First-principles data

Calculations on orthorhombic ordered Ge0.2Si0.8 (space group Imma, #74) with DFT-PBE yield a lattice parameter a of 3.902 Å, a lattice parameter b of 3.902 Å and a lattice constant c of 27.59 Å.
Experimentally, bulk MoP2 (orthorhombic Cmc21) has a band gap of 0 eV (metallic, no gap). Calculations on monoclinic MoP2(100) (space group C2/m, #12) (14.9-Å-thick slab) with DFT-PBEsol yield a calculated VBM–CBM gap of 0.00 eV.